Calculated properties

1. GaBNAs (Pmc21): PET-OMat-S (machine-learned potential) (remark: without LO-TO splitting) top zone-centre optical mode 817 cm-1
2. MgY2Cu (P4/mmm): DFT-PBEsol (remark: without LO-TO splitting) top zone-centre optical mode 223 cm-1
3. cubic Mg2Si (Fm-3m, cubic), biaxially strained by +1.5% in the (110) plane: DFT-HSE06 (remark: without LO-TO splitting) top zone-centre optical mode 281 cm-1 [observed: unstrained Mg2Si (Fm-3m): highest zone-centre phonon = 267 cm⁻¹ (at 300 K)]
4. tetragonal Y2CuZnAs2O2 (P-4m2, tetragonal), biaxially strained by +2.4% in the (110) plane, cell otherwise fixed: DFT-PBEsol (remark: without LO-TO splitting) top zone-centre optical mode 523 cm-1
5. Sr4Cd4SiGe3 (I4mm): DFT-HSE06 (remark: without LO-TO splitting) top zone-centre optical mode 215 cm-1
6. trigonal Cu3O (P-31m, trigonal), at 6 gigapascals: DFT-HSE06 (remark: without LO-TO splitting) top zone-centre optical mode 471 cm-1
7. tetragonal RbCuS (I4/mmm, tetragonal), initial symmetry I4/mmm: DFT-r2SCAN (remark: without LO-TO splitting) top zone-centre optical mode 414 cm-1
8. hexagonal Ni3Ag2Bi (P-6m2, hexagonal), lattice fixed to that of Ni3In2Bi: SevenNet-0 (machine-learned potential) (remark: without LO-TO splitting) top zone-centre optical mode 188 cm-1
9. trigonal In2ZrF6 (P-3m1, trigonal), biaxially strained by -3.6% in the (0001) plane, cell otherwise fixed: optB88-vdW (remark: without LO-TO splitting) top zone-centre optical mode 567 cm-1
10. monoclinic Ag2Cu3Al2 (C2/m, monoclinic): PET-MAD-S 1.6 (machine-learned potential) (remark: without LO-TO splitting) top zone-centre optical mode 283 cm-1
11. cubic BN (F-43m, cubic): rVV10 (remark: without LO-TO splitting) top zone-centre optical mode 1007 cm-1 [observed: highest zone-centre phonon = 1055 cm⁻¹ (zinc blende, UV Raman)]
12. rhombohedral Sb4Se3 (R-3m, rhombohedral): optPBE-vdW (remark: without LO-TO splitting) top zone-centre optical mode 187 cm-1